Calculated properties

2H-tungsten diselenide [P6_3/mmc], +0.5% [11-20] uniaxial strain; r²SCAN+D3(BJ); mean atomic volume 20.6 Å³ per atom; vs observed: unstrained WSe2 (P63/mmc): volume = 20.15 Å³/atom (diffraction)